Formula, Symmetry, Case, measured, Method, Result
C₂₀H₁₀N₂, P-1, -, "volume = 10.24 Å³/atom (100 K, diffraction)", r2SCAN+D3(BJ), volume 10 Å³ per atom
YSc₂Al₂N₅, C2/m, +0.5% isotropic strain within the (001) plane, -, LDA, computed smallest direct gap 1.040 eV